Relaxed structures from a DFT study of vanadium (V, which isn't a vacancy) on Zn's site in ZnS (F-43m)

They can include metastable forms and reference structures, such as a clean host or a free molecule. Learned potentials proposed many of the starting structures, and made any amorphous part.

A periodic cell (S64VZn63, charge +2, atomic moments summing to 0.9 μB), relaxed in r2SCAN:
128
Lattice="-10.7802 0 10.7802 0 10.7802 10.7802 -10.7802 10.7802 0" pbc="T T T"
Zn -5.389 5.39 0.006
Zn -2.742 2.743 0.059
Zn -8.035 8.036 0.058
Zn -2.747 0.059 2.746
Zn -5.405 2.707 2.706
Zn -0.061 2.749 2.748
Zn -8.08 5.381 2.704
Zn -2.701 5.402 2.704
Zn -10.724 8.036 2.745
Zn -5.378 8.076 2.706
Zn -8.037 10.723 2.743
S -4.039 4.039 4.042
S -6.74 6.736 4.043
S -9.441 9.436 4.052
S -12.118 12.12 4.052
Zn -5.391 0.006 5.39
Zn -8.081 2.705 5.38
Zn -2.7 2.704 5.4
Zn -10.777 5.391 5.39
Zn -5.39 5.389 5.391
Zn -0.003 5.391 5.39
Zn -13.475 8.089 5.402
Zn -8.079 8.077 5.4
Zn -2.701 8.077 5.38
Zn -10.78 10.781 5.425
Zn -5.39 10.775 5.39
Zn -8.085 13.471 5.402
S -6.741 4.039 6.739
S -9.439 6.734 6.736
S -4.04 6.736 6.738
S -12.13 9.429 6.742
S -6.738 9.434 6.735
S -14.822 12.122 6.735
S -9.43 12.128 6.743
S -12.121 14.823 6.736
Zn -8.034 0.059 8.034
Zn -10.721 2.749 8.032
Zn -0.057 8.036 8.035
Zn -2.743 10.722 8.037
Zn -5.375 2.707 8.074
Zn -13.476 5.402 8.09
Zn -8.08 5.402 8.075
Zn -2.7 5.381 8.075
Zn -16.159 8.087 8.088
Zn -10.778 8.089 8.089
Zn -5.404 8.076 8.074
Zn -13.473 10.784 8.089
Zn -8.088 10.777 8.089
Zn -10.783 13.472 8.089
Zn -5.401 13.474 8.087
Zn -8.085 16.159 8.09
S -9.441 4.05 9.437
S -12.131 6.74 9.431
S -6.738 6.734 9.436
S -14.82 9.428 9.431
S -9.433 9.431 9.433
S -4.056 9.435 9.436
S -17.506 12.123 9.436
S -12.127 12.125 9.433
S -6.74 12.128 9.431
S -14.822 14.823 9.436
S -9.429 14.817 9.431
S -12.119 17.507 9.437
Zn -8.039 2.743 10.721
Zn -2.746 8.036 10.722
Zn -10.78 5.426 10.78
Zn -5.391 5.39 10.774
Zn -13.473 8.089 10.784
Zn -8.088 8.089 10.777
Zn -16.139 10.781 10.78
Zn -10.78 10.78 10.78
Zn -5.422 10.781 10.78
Zn -13.473 13.472 10.777
Zn -8.088 13.472 10.784
Zn -10.781 16.137 10.78
V -10.779 21.543 10.782
S -12.119 4.051 12.123
S -14.823 6.734 12.125
S -9.43 6.74 12.13
S -17.505 9.435 12.124
S -12.127 9.431 12.128
S -6.74 9.429 12.13
S -20.245 12.066 12.062
S -14.82 12.128 12.13
S -9.433 12.126 12.128
S -4.055 12.123 12.125
S -17.523 14.814 12.131
S -12.131 14.817 12.13
S -6.738 14.823 12.125
S -14.819 17.52 12.131
S -9.441 17.506 12.123
S -12.114 20.266 12.072
Zn -8.086 5.402 13.471
Zn -10.783 8.089 13.472
Zn -5.402 8.087 13.473
Zn -13.473 10.777 13.472
Zn -8.088 10.784 13.471
Zn -16.16 13.473 13.473
Zn -10.778 13.472 13.471
Zn -13.475 16.159 13.471
S -12.121 6.734 14.825
S -14.823 9.434 14.825
S -9.43 9.429 14.819
S -17.523 12.129 14.816
S -12.131 12.128 14.818
S -6.739 12.122 14.826
S -20.203 14.813 14.817
S -14.824 14.822 14.824
S -9.439 14.823 14.825
S -17.518 17.514 14.824
S -12.136 17.523 14.815
S -14.819 20.207 14.818
Zn -10.781 10.781 16.135
Zn -8.086 8.089 16.158
Zn -13.476 13.471 16.157
Zn -16.171 16.171 16.17
S -12.12 9.436 17.509
S -14.817 12.13 17.525
S -9.442 12.121 17.509
S -17.517 14.822 17.517
S -12.138 14.813 17.525
S -20.204 17.523 17.526
S -14.823 17.515 17.517
S -17.521 20.206 17.523
S -14.817 14.814 20.21
S -17.521 17.521 20.21
S -12.094 12.062 20.282
S -20.228 20.265 20.268

A periodic cell (S27VZn26, charge +3), relaxed in HSE06:
54
Lattice="-8.0852 0 8.0852 0 8.0852 8.0852 -8.0852 8.0852 0" pbc="T T T"
Zn -2.791 2.794 0.112
Zn -5.322 5.327 0.092
Zn -5.386 2.705 2.701
Zn -2.703 5.389 2.703
Zn -2.771 0.1 2.772
Zn -0.107 2.789 2.785
Zn -7.992 5.32 2.77
Zn -5.31 7.989 2.774
S -4.04 4.037 4.044
S -6.744 6.746 4.06
S -9.418 9.419 4.061
Zn -5.308 0.101 5.309
Zn -7.978 2.788 5.301
Zn -0.092 5.323 5.319
Zn -2.784 7.984 5.302
Zn -2.699 2.704 5.386
Zn -10.76 5.415 5.411
Zn -5.382 5.387 5.381
Zn -8.081 8.088 5.429
Zn -5.412 10.766 5.411
S -9.43 6.74 6.74
S -4.059 6.746 6.746
S -6.739 9.431 6.74
S -9.422 12.109 6.747
S -6.748 4.058 6.75
S -12.109 9.419 6.751
Zn -5.3 2.789 7.978
Zn -2.765 5.324 7.992
Zn -8.084 5.437 8.084
Zn -10.741 8.088 8.089
Zn -5.43 8.089 8.081
Zn -8.084 10.749 8.085
V -8.078 16.13 8.091
S -14.939 9.326 9.31
S -9.42 4.059 9.421
S -12.11 6.746 9.425
S -6.739 6.74 9.431
S -9.43 9.432 9.431
S -4.06 9.419 9.421
S -6.746 12.109 9.425
S -9.361 14.907 9.358
S -12.123 12.129 9.451
Zn -8.089 8.089 10.74
Zn -5.41 5.415 10.759
Zn -10.76 10.765 10.759
S -9.423 6.746 12.112
S -6.749 9.419 12.111
S -12.129 9.453 12.128
S -14.804 12.129 12.131
S -9.452 12.127 12.127
S -12.125 14.803 12.127
S -12.132 12.13 14.806
S -14.895 14.911 14.897
S -9.303 9.313 14.955

A periodic cell (S27VZn26, charge +2, net moment 1 μB), relaxed in HSE06:
54
Lattice="-8.0852 0 8.0852 0 8.0852 8.0852 -8.0852 8.0852 0" pbc="T T T"
Zn -2.734 2.744 0.066
Zn -5.337 5.345 0.061
Zn -2.748 0.077 2.743
Zn -5.393 2.712 2.699
Zn -0.065 2.755 2.743
Zn -8.036 5.352 2.74
Zn -2.699 5.394 2.7
Zn -5.348 8.034 2.737
S -4.044 4.045 4.04
S -6.75 6.745 4.045
S -9.422 9.432 4.052
Zn -5.344 0.077 5.335
Zn -8.026 2.754 5.336
Zn -0.056 5.353 5.338
Zn -2.741 8.032 5.342
Zn -2.697 2.712 5.38
Zn -10.773 5.415 5.404
Zn -5.391 5.393 5.378
Zn -8.085 8.094 5.412
Zn -5.401 10.773 5.404
S -6.752 4.059 6.736
S -9.434 6.744 6.736
S -4.06 6.745 6.735
S -12.115 9.432 6.738
S -6.742 9.435 6.738
S -9.422 12.123 6.738
Zn -5.356 2.746 8.012
Zn -2.753 5.346 8.015
Zn -8.089 5.427 8.081
Zn -10.761 8.094 8.082
Zn -5.415 8.095 8.081
Zn -8.087 10.767 8.082
V -8.083 16.131 8.087
S -14.873 9.362 9.344
S -9.423 4.058 9.428
S -12.116 6.745 9.43
S -6.741 6.744 9.427
S -9.434 9.435 9.425
S -4.06 9.433 9.427
S -12.138 12.124 9.434
S -6.75 12.125 9.427
S -9.43 14.882 9.367
Zn -8.091 8.095 10.749
Zn -5.404 5.415 10.758
Zn -10.776 10.774 10.757
S -9.424 6.746 12.118
S -12.128 9.447 12.126
S -6.753 9.431 12.113
S -14.805 12.128 12.126
S -9.456 12.127 12.125
S -12.13 14.818 12.125
S -12.12 12.122 14.814
S -9.38 9.355 14.912
S -14.833 14.88 14.881

A periodic cell (S27VZn26, charge +1, net moment 2 μB), relaxed in HSE06:
54
Lattice="-8.0852 0 8.0852 0 8.0852 8.0852 -8.0852 8.0852 0" pbc="T T T"
Zn -2.713 2.719 0.031
Zn -5.357 5.366 0.029
Zn -2.723 0.038 2.722
Zn -5.39 2.706 2.698
Zn -0.03 2.722 2.714
Zn -8.058 5.365 2.727
Zn -2.698 5.397 2.698
Zn -5.368 8.068 2.719
S -4.04 4.043 4.042
S -6.74 6.74 4.048
S -9.43 9.432 4.049
Zn -5.363 0.039 5.362
Zn -8.054 2.72 5.374
Zn -2.697 2.706 5.389
Zn -10.772 5.402 5.399
Zn -5.386 5.394 5.385
Zn -0.028 5.368 5.358
Zn -8.085 8.093 5.4
Zn -2.716 8.067 5.372
Zn -5.396 10.776 5.397
S -6.74 4.053 6.74
S -9.43 6.739 6.737
S -4.048 6.74 6.741
S -12.12 9.43 6.741
S -6.739 9.433 6.74
S -9.428 12.124 6.74
Zn -5.372 2.723 8.051
Zn -8.087 5.41 8.086
Zn -2.727 5.366 8.055
Zn -10.768 8.091 8.085
Zn -5.401 8.093 8.084
Zn -8.086 10.776 8.086
V -8.079 16.133 8.09
S -9.431 4.048 9.432
S -12.123 6.743 9.432
S -6.735 6.739 9.431
S -14.84 9.417 9.411
S -9.431 9.431 9.433
S -4.049 9.432 9.433
S -12.132 12.122 9.438
S -6.74 12.125 9.43
S -9.432 14.824 9.431
Zn -5.399 5.402 10.772
Zn -8.085 8.09 10.767
Zn -10.773 10.78 10.772
S -9.431 6.743 12.125
S -12.124 9.44 12.128
S -6.74 9.43 12.122
S -14.816 12.121 12.126
S -9.438 12.121 12.135
S -12.127 14.817 12.129
S -9.407 9.412 14.849
S -12.122 12.12 14.818
S -14.821 14.823 14.825

A periodic cell (S27VZn26, net moment 3 μB), relaxed in HSE06:
54
Lattice="-8.0852 0 8.0852 0 8.0852 8.0852 -8.0852 8.0852 0" pbc="T T T"
Zn -5.391 2.695 2.694
Zn -8.082 5.403 2.69
Zn -2.685 5.369 2.69
Zn -10.779 8.082 2.696
Zn -5.353 8.052 2.733
Zn -8.068 10.786 2.718
S -4.039 4.029 4.046
S -9.428 9.425 4.046
S -6.732 6.721 4.058
Zn -2.74 8.051 5.344
Zn -10.78 5.4 5.391
Zn -5.395 5.369 5.4
Zn -13.474 8.083 5.393
Zn -8.081 8.086 5.393
Zn -10.774 10.78 5.396
Zn -5.393 10.783 5.393
S -6.742 4.013 6.745
S -9.427 6.731 6.743
S -4.049 6.721 6.737
S -12.124 9.426 6.742
S -6.737 9.428 6.743
S -9.43 12.131 6.741
V -8.104 0.12 8.067
Zn -13.48 5.403 8.088
Zn -8.085 5.383 8.085
Zn -10.778 8.085 8.089
Zn -5.39 8.085 8.083
Zn -13.454 10.785 8.102
Zn -8.084 10.789 8.086
Zn -2.727 10.798 8.075
Zn -10.771 13.488 8.093
S -9.424 4.013 9.429
S -12.113 6.721 9.438
S -6.741 6.733 9.43
S -9.428 9.429 9.432
S -4.043 9.426 9.433
S -12.118 12.136 9.438
S -6.735 12.126 9.435
S -9.424 14.828 9.435
S -14.742 9.439 9.514
Zn -5.39 5.399 10.779
Zn -8.088 8.086 10.78
Zn -10.777 10.783 10.778
S -9.432 6.72 12.121
S -12.131 9.443 12.125
S -6.737 9.425 12.127
S -14.816 12.137 12.137
S -9.438 12.142 12.115
S -12.128 14.826 12.129
Zn -8.094 10.798 13.442
Zn -16.163 13.488 13.485
S -9.538 9.476 14.717
S -12.141 12.142 14.818
S -14.82 14.829 14.832

A periodic cell (S27VZn26, charge -1, net moment 4 μB), relaxed in HSE06 with forces of up to 0.11 eV/Å left:
54
Lattice="-8.0852 0 8.0852 0 8.0852 8.0852 -8.0852 8.0852 0" pbc="T T T"
Zn -2.697 5.391 2.694
S -4.043 4.021 4.044
S -6.736 6.726 4.044
S -9.436 9.424 4.036
Zn -5.389 5.391 5.391
Zn -8.087 8.086 5.38
Zn -10.776 10.768 5.397
S -6.731 4.034 6.734
S -9.435 6.728 6.737
S -4.039 6.727 6.739
S -12.143 9.422 6.733
S -6.733 9.426 6.733
S -9.43 12.12 6.737
V -8.09 0.137 8.098
Zn -8.084 5.383 8.085
Zn -10.793 8.087 8.083
Zn -5.379 8.088 8.085
Zn -13.474 10.785 8.109
Zn -8.084 10.785 8.085
Zn -10.753 13.495 8.101
S -9.437 4.043 9.437
S -12.127 6.724 9.43
S -6.732 6.73 9.436
S -9.436 9.426 9.437
S -4.032 9.422 9.439
S -12.118 12.137 9.429
S -6.736 12.121 9.432
S -9.421 14.796 9.428
S -14.741 9.492 9.52
Zn -10.746 16.136 10.748
Zn -8.075 2.696 10.772
Zn -13.47 8.084 10.781
Zn -8.084 8.087 10.791
Zn -10.79 10.79 10.791
Zn -5.396 10.768 10.772
Zn -13.468 13.469 10.792
Zn -8.099 13.492 10.758
S -9.43 6.724 12.125
S -12.128 9.43 12.132
S -6.729 9.422 12.14
S -14.832 12.13 12.132
S -9.429 12.135 12.122
S -12.124 14.839 12.124
Zn -10.777 8.086 13.47
Zn -13.466 10.796 13.467
Zn -8.105 10.784 13.473
Zn -16.154 13.493 13.495
Zn -10.793 13.47 13.467
Zn -13.505 16.123 13.503
S -9.511 9.491 14.742
S -12.128 12.131 14.834
S -14.838 14.793 14.834
Zn -10.77 10.778 16.157
Zn -13.499 13.494 16.151

A periodic cell (S27VZn26, charge -3), relaxed in HSE06:
54
Lattice="-8.0852 0 8.0852 0 8.0852 8.0852 -8.0852 8.0852 0" pbc="T T T"
S -4.062 4.025 4.025
S -6.733 6.739 4.018
S -9.435 9.436 4.018
Zn -8.092 2.741 5.356
Zn -2.715 2.66 5.371
Zn -5.414 5.394 5.378
Zn -8.091 8.088 5.365
Zn -0.392 5.875 5.915
Zn -2.153 7.669 5.937
S -6.74 4.036 6.725
S -9.456 6.726 6.718
S -12.153 9.434 6.734
S -6.737 9.427 6.709
S -9.446 11.951 6.725
S -4.187 6.707 6.752
Zn -2.182 5.871 7.699
V -0.238 7.855 7.856
Zn -10.81 2.74 8.078
Zn -8.094 5.386 8.076
Zn -10.807 8.09 8.082
Zn -5.426 8.079 8.069
Zn -8.092 10.736 8.078
Zn -13.519 10.763 8.171
S -14.965 9.306 9.29
S -9.445 4.039 9.431
S -12.152 6.735 9.435
S -6.747 6.726 9.428
S -9.459 9.428 9.435
S -4.052 9.42 9.423
S -12.122 12.142 9.355
S -6.745 12.112 9.423
S -9.469 14.776 9.627
Zn -13.513 8.196 10.739
Zn -16.086 10.764 10.735
Zn -13.508 13.336 10.748
Zn -10.792 5.395 10.759
Zn -8.103 8.079 10.751
Zn -10.951 10.76 10.763
Zn -5.405 10.762 10.764
Zn -8.095 13.441 10.818
Zn -10.806 16.16 10.814
S -9.418 6.705 11.988
S -12.111 9.338 12.149
S -6.744 9.42 12.12
S -14.899 12.138 12.132
S -9.484 12.089 12.094
S -12.163 14.792 12.092
Zn -13.492 10.764 13.309
Zn -10.812 13.457 13.443
Zn -13.443 16.157 13.451
S -9.456 9.644 14.797
S -12.158 12.091 14.778
S -14.637 14.781 14.789
Zn -13.44 13.445 16.157

A periodic cell (S27VZn26, charge -3, net moment 4 μB), relaxed in HSE06:
54
Lattice="-8.0852 0 8.0852 0 8.0852 8.0852 -8.0852 8.0852 0" pbc="T T T"
S -4.057 4.033 4.032
S -6.73 6.734 4.015
S -9.438 9.438 4.019
Zn -2.712 2.665 5.374
Zn -5.427 5.388 5.381
Zn -8.098 8.077 5.359
Zn -0.387 5.866 5.875
Zn -2.211 7.694 5.877
S -6.739 4.018 6.727
S -9.46 6.716 6.717
S -12.153 9.438 6.73
S -6.747 9.424 6.7
S -9.44 11.971 6.732
S -4.195 6.715 6.758
Zn -2.217 5.863 7.705
V -0.212 7.859 7.883
Zn -8.097 5.372 8.071
Zn -10.814 8.082 8.076
Zn -5.442 8.09 8.08
Zn -8.087 10.736 8.082
Zn -13.51 10.763 8.182
S -14.91 9.345 9.347
S -9.444 4.023 9.43
S -12.154 6.728 9.437
S -6.749 6.712 9.425
S -9.467 9.426 9.425
S -4.063 9.422 9.425
S -12.107 12.147 9.355
S -6.747 12.11 9.424
S -9.476 14.781 9.655
Zn -10.791 5.387 10.747
Zn -8.091 8.091 10.733
Zn -16.076 10.765 10.744
Zn -2.733 8.082 10.809
Zn -13.494 8.201 10.757
Zn -10.948 10.759 10.771
Zn -5.404 10.772 10.765
Zn -13.505 13.323 10.752
Zn -8.095 13.442 10.808
S -9.412 6.713 11.977
S -6.743 9.424 12.108
S -14.901 12.146 12.149
S -9.482 12.088 12.092
S -12.176 14.787 12.078
S -12.083 9.333 12.178
Zn -13.484 10.763 13.311
Zn -5.362 8.08 13.436
Zn -8.103 10.811 13.44
Zn -10.822 13.451 13.433
S -9.451 9.64 14.801
S -12.159 12.089 14.779
S -14.607 14.788 14.783
Zn -10.812 10.809 16.153
Zn -13.451 13.443 16.158

A periodic cell (S27VZn26, charge -2, net moment 5 μB), relaxed in HSE06 with forces of up to 0.11 eV/Å left:
54
Lattice="-8.0852 0 8.0852 0 8.0852 8.0852 -8.0852 8.0852 0" pbc="T T T"
Zn -2.617 2.599 0.021
Zn -8.104 10.693 2.63
Zn -5.329 8.027 2.756
S -4.042 4.039 4.043
S -6.745 6.706 4.052
S -9.447 9.421 4.066
Zn -2.756 8.026 5.328
Zn -5.409 5.378 5.408
Zn -8.082 8.085 5.383
Zn -10.767 10.789 5.405
Zn -8.064 2.605 5.461
S -6.741 4.045 6.747
S -9.433 6.735 6.736
S -4.054 6.707 6.744
S -12.108 9.42 6.723
S -6.737 9.432 6.739
S -9.428 12.151 6.743
V -8.083 0.422 8.09
Zn -8.085 5.392 8.085
Zn -10.788 8.085 8.086
Zn -5.383 8.085 8.083
Zn -13.543 10.691 8.068
Zn -8.086 10.802 8.084
Zn -10.745 13.517 8.14
S -9.423 4.046 9.429
S -12.118 6.707 9.426
S -6.737 6.736 9.434
S -9.432 9.433 9.431
S -4.062 9.421 9.448
S -12.138 12.116 9.402
S -6.743 12.151 9.427
S -9.389 14.882 9.389
S -14.643 9.436 9.616
Zn -8.143 13.514 10.743
Zn -10.735 16.156 10.736
Zn -10.762 5.378 10.761
Zn -8.089 8.085 10.787
Zn -10.786 10.815 10.785
Zn -5.404 10.789 10.764
Zn -13.468 13.454 10.787
S -9.425 6.706 12.117
S -6.722 9.421 12.106
S -12.127 9.454 12.129
S -14.851 12.117 12.118
S -9.401 12.112 12.142
S -12.126 14.818 12.129
Zn -13.469 10.815 13.471
Zn -10.788 13.448 13.469
Zn -16.114 13.517 13.512
Zn -13.521 16.156 13.517
S -9.607 9.427 14.642
S -12.111 12.11 14.858
S -14.867 14.883 14.868
Zn -13.511 13.515 16.112

A periodic cell (S27VZn26, charge -3, net moment 4 μB), relaxed in HSE06:
54
Lattice="-8.0852 0 8.0852 0 8.0852 8.0852 -8.0852 8.0852 0" pbc="T T T"
Zn -2.576 2.573 0.041
Zn -0.036 2.588 2.595
Zn -5.305 8 2.781
S -4.042 4.04 4.042
S -6.751 6.699 4.055
S -9.444 9.419 4.067
Zn -2.784 8 5.301
Zn -5.41 5.378 5.409
Zn -8.079 8.084 5.39
Zn -10.772 10.788 5.4
Zn -8.044 2.58 5.5
S -9.445 6.731 6.724
S -4.057 6.7 6.75
S -12.105 9.418 6.727
S -6.731 9.445 6.731
S -9.432 12.146 6.738
S -6.747 4.066 6.752
Zn -5.499 2.581 8.049
V -8.084 0.509 8.086
Zn -8.085 5.419 8.085
Zn -10.78 8.084 8.09
Zn -5.39 8.086 8.079
Zn -8.086 10.801 8.084
Zn -10.742 13.519 8.145
S -9.417 4.065 9.425
S -12.115 6.701 9.419
S -6.725 6.733 9.446
S -9.439 9.445 9.44
S -4.064 9.418 9.445
S -12.142 12.113 9.385
S -6.739 12.145 9.432
S -9.388 14.902 9.388
S -14.614 9.424 9.648
Zn -8.149 13.517 10.74
Zn -10.742 16.162 10.743
Zn -10.762 5.378 10.759
Zn -8.093 8.085 10.78
Zn -10.788 10.835 10.789
Zn -5.4 10.787 10.768
Zn -13.464 13.438 10.79
S -9.42 6.7 12.114
S -6.725 9.418 12.104
S -12.129 9.464 12.127
S -14.866 12.115 12.117
S -9.382 12.109 12.145
S -12.126 14.807 12.13
Zn -13.463 10.834 13.47
Zn -10.791 13.431 13.465
Zn -16.109 13.521 13.515
Zn -13.514 16.162 13.512
S -9.64 9.413 14.608
S -12.106 12.107 14.877
S -14.866 14.903 14.869
Zn -13.514 13.516 16.107

A periodic cell (S27VZn26, charge +3), relaxed in DD-RSH-CAM:
54
Lattice="-8.0852 0 8.0852 0 8.0852 8.0852 -8.0852 8.0852 0" pbc="T T T"
Zn -2.785 2.789 0.108
Zn -5.323 5.327 0.091
Zn -5.386 2.702 2.701
Zn -2.702 5.389 2.703
Zn -2.77 0.099 2.771
Zn -0.103 2.784 2.78
Zn -7.993 5.32 2.769
Zn -5.313 7.992 2.772
S -4.04 4.037 4.044
S -6.746 6.748 4.059
S -9.416 9.418 4.061
Zn -5.31 0.101 5.311
Zn -7.982 2.783 5.306
Zn -0.091 5.324 5.32
Zn -2.78 7.988 5.306
Zn -2.698 2.701 5.387
Zn -10.76 5.413 5.41
Zn -5.383 5.387 5.382
Zn -8.081 8.087 5.431
Zn -5.411 10.766 5.41
S -9.431 6.739 6.739
S -4.059 6.748 6.748
S -6.738 9.433 6.739
S -9.42 12.11 6.749
S -6.75 4.059 6.751
S -12.108 9.418 6.753
Zn -5.304 2.784 7.982
Zn -2.764 5.324 7.993
Zn -8.084 5.437 8.084
Zn -10.739 8.087 8.089
Zn -5.431 8.088 8.081
Zn -8.084 10.747 8.085
V -8.079 16.135 8.091
S -14.945 9.318 9.305
S -9.349 14.917 9.347
S -9.419 4.06 9.42
S -12.111 6.748 9.424
S -6.738 6.74 9.432
S -9.431 9.433 9.432
S -4.06 9.419 9.419
S -6.747 12.109 9.423
S -12.123 12.129 9.453
Zn -8.088 8.088 10.739
Zn -5.409 5.414 10.759
Zn -10.76 10.765 10.76
S -9.422 6.749 12.112
S -6.752 9.418 12.111
S -12.129 9.456 12.127
S -14.802 12.13 12.13
S -9.453 12.127 12.127
S -12.125 14.801 12.127
S -12.132 12.131 14.804
S -14.907 14.922 14.909
S -9.299 9.306 14.959

A periodic cell (S27VZn26, charge +2, net moment 1 μB), relaxed in DD-RSH-CAM:
54
Lattice="-8.0852 0 8.0852 0 8.0852 8.0852 -8.0852 8.0852 0" pbc="T T T"
Zn -2.734 2.743 0.066
Zn -5.334 5.344 0.064
Zn -2.748 0.077 2.743
Zn -5.395 2.711 2.699
Zn -0.06 2.75 2.739
Zn -8.039 5.354 2.737
Zn -2.696 5.394 2.702
Zn -5.35 8.036 2.735
S -4.044 4.045 4.04
S -6.752 6.748 4.044
S -9.419 9.43 4.05
Zn -5.344 0.076 5.336
Zn -8.031 2.748 5.341
Zn -0.053 5.356 5.341
Zn -2.739 8.035 5.345
Zn -2.695 2.711 5.38
Zn -10.773 5.412 5.404
Zn -5.394 5.393 5.376
Zn -8.085 8.093 5.414
Zn -5.4 10.773 5.404
S -6.754 4.059 6.736
S -9.435 6.744 6.735
S -4.062 6.747 6.733
S -12.113 9.433 6.737
S -6.74 9.437 6.737
S -9.421 12.124 6.738
Zn -5.356 2.745 8.011
Zn -2.755 5.344 8.012
Zn -8.089 5.426 8.081
Zn -10.761 8.093 8.082
Zn -5.415 8.095 8.081
Zn -8.087 10.766 8.082
V -8.083 16.132 8.088
S -14.876 9.362 9.336
S -9.421 4.058 9.428
S -12.113 6.747 9.431
S -6.74 6.744 9.427
S -9.435 9.437 9.426
S -4.062 9.433 9.427
S -12.138 12.125 9.435
S -6.752 12.125 9.427
S -9.426 14.885 9.357
Zn -8.091 8.094 10.748
Zn -5.404 5.413 10.758
Zn -10.776 10.773 10.758
S -9.422 6.75 12.119
S -12.128 9.448 12.126
S -6.755 9.431 12.114
S -14.805 12.129 12.126
S -9.456 12.128 12.125
S -12.13 14.816 12.125
S -12.121 12.123 14.813
S -9.378 9.354 14.92
S -14.837 14.883 14.892

A periodic cell (S27VZn26, charge +1, net moment 2 μB), relaxed in DD-RSH-CAM:
54
Lattice="-8.0852 0 8.0852 0 8.0852 8.0852 -8.0852 8.0852 0" pbc="T T T"
Zn -2.713 2.718 0.03
Zn -5.357 5.365 0.028
Zn -2.723 0.037 2.723
Zn -5.39 2.704 2.697
Zn -0.029 2.721 2.714
Zn -8.059 5.364 2.727
Zn -2.698 5.396 2.698
Zn -5.368 8.068 2.719
S -4.041 4.044 4.042
S -6.74 6.742 4.047
S -9.43 9.432 4.048
Zn -5.362 0.037 5.362
Zn -8.056 2.719 5.374
Zn -2.697 2.704 5.389
Zn -10.772 5.401 5.399
Zn -5.387 5.394 5.385
Zn -0.027 5.367 5.358
Zn -8.085 8.092 5.401
Zn -2.716 8.067 5.371
Zn -5.396 10.776 5.397
S -6.741 4.053 6.741
S -9.431 6.739 6.737
S -4.048 6.741 6.741
S -12.121 9.43 6.741
S -6.739 9.434 6.74
S -9.428 12.125 6.74
Zn -5.371 2.722 8.053
Zn -8.086 5.409 8.086
Zn -2.727 5.366 8.056
Zn -10.768 8.09 8.085
Zn -5.402 8.092 8.085
Zn -8.086 10.775 8.086
V -8.08 16.136 8.09
S -9.43 4.049 9.431
S -12.123 6.743 9.432
S -6.736 6.739 9.432
S -14.839 9.417 9.413
S -9.431 9.432 9.433
S -4.049 9.432 9.432
S -12.132 12.123 9.439
S -6.74 12.125 9.43
S -9.432 14.825 9.431
Zn -5.399 5.401 10.772
Zn -8.085 8.09 10.767
Zn -10.773 10.779 10.773
S -9.43 6.743 12.125
S -12.124 9.441 12.128
S -6.741 9.43 12.122
S -14.815 12.122 12.126
S -9.439 12.121 12.134
S -12.127 14.815 12.129
S -9.409 9.412 14.847
S -12.123 12.121 14.817
S -14.822 14.824 14.825

A periodic cell (S27VZn26, net moment 3 μB), relaxed in DD-RSH-CAM with forces of up to 0.10 eV/Å left:
54
Lattice="-8.0852 0 8.0852 0 8.0852 8.0852 -8.0852 8.0852 0" pbc="T T T"
Zn -8.082 5.407 2.685
Zn -2.68 5.366 2.688
Zn -10.775 8.08 2.697
Zn -5.358 8.05 2.727
Zn -8.067 10.785 2.719
S -4.042 4.03 4.043
S -9.428 9.428 4.046
S -6.73 6.719 4.057
Zn -2.737 8.046 5.35
Zn -10.781 5.396 5.388
Zn -5.397 5.366 5.405
Zn -8.082 8.084 5.391
Zn -10.776 10.78 5.395
S -9.431 6.732 6.741
S -4.052 6.721 6.743
S -12.126 9.427 6.74
S -6.737 9.434 6.736
S -9.427 12.126 6.74
S -6.742 4.009 6.751
V -8.105 0.12 8.067
Zn -13.485 5.407 8.09
Zn -8.085 5.384 8.084
Zn -10.78 8.086 8.089
Zn -5.393 8.088 8.084
Zn -13.451 10.784 8.104
Zn -8.083 10.786 8.089
Zn -2.728 10.798 8.074
Zn -10.764 13.489 8.089
S -9.421 4.009 9.426
S -12.112 6.719 9.44
S -6.737 6.728 9.431
S -9.433 9.432 9.436
S -4.037 9.423 9.433
S -12.115 12.143 9.431
S -6.734 12.127 9.438
S -9.426 14.829 9.434
S -14.744 9.446 9.512
Zn -8.084 8.086 10.777
Zn -10.782 10.787 10.779
Zn -5.391 10.774 10.778
Zn -13.474 13.478 10.784
S -9.429 6.723 12.119
S -12.13 9.433 12.124
S -6.738 9.424 12.132
S -14.825 12.14 12.143
S -9.433 12.145 12.11
S -12.127 14.828 12.128
Zn -8.095 10.799 13.442
Zn -13.474 10.786 13.475
Zn -16.165 13.491 13.49
Zn -13.474 16.164 13.479
S -9.538 9.482 14.716
S -12.144 12.147 14.824
S -14.821 14.83 14.832

A periodic cell (S27VZn26, charge -1, net moment 4 μB), relaxed in DD-RSH-CAM with forces of up to 0.10 eV/Å left:
54
Lattice="-8.0852 0 8.0852 0 8.0852 8.0852 -8.0852 8.0852 0" pbc="T T T"
Zn -2.697 5.389 2.694
Zn -5.383 8.078 2.697
S -4.043 4.021 4.044
S -6.736 6.725 4.046
S -9.437 9.425 4.036
Zn -5.389 5.388 5.391
Zn -8.087 8.085 5.38
Zn -10.777 10.766 5.396
S -6.732 4.033 6.734
S -9.435 6.729 6.737
S -4.042 6.726 6.739
S -12.144 9.423 6.732
S -6.733 9.427 6.732
S -9.431 12.117 6.735
V -8.091 0.149 8.099
Zn -8.084 5.383 8.085
Zn -10.793 8.086 8.083
Zn -5.379 8.087 8.085
Zn -13.472 10.786 8.109
Zn -8.084 10.784 8.085
Zn -10.751 13.495 8.097
S -9.437 4.044 9.436
S -12.125 6.723 9.429
S -6.733 6.731 9.436
S -9.436 9.426 9.436
S -4.032 9.423 9.439
S -12.115 12.14 9.427
S -6.735 12.119 9.433
S -9.427 14.794 9.431
S -14.734 9.494 9.525
Zn -10.747 16.138 10.749
Zn -8.076 2.695 10.771
Zn -8.083 8.087 10.791
Zn -10.79 10.789 10.791
Zn -5.395 10.767 10.774
Zn -13.469 13.468 10.792
Zn -8.096 13.493 10.755
S -9.43 6.723 12.123
S -12.128 9.428 12.132
S -6.729 9.423 12.141
S -14.836 12.132 12.134
S -9.427 12.139 12.119
S -12.123 14.838 12.123
Zn -10.778 8.08 13.469
Zn -13.466 10.796 13.468
Zn -8.106 10.785 13.471
Zn -16.156 13.494 13.498
Zn -10.793 13.468 13.468
Zn -13.504 16.123 13.502
S -9.514 9.491 14.737
S -12.13 12.133 14.838
S -14.836 14.796 14.832
Zn -10.769 10.777 16.157
Zn -13.502 13.495 16.154
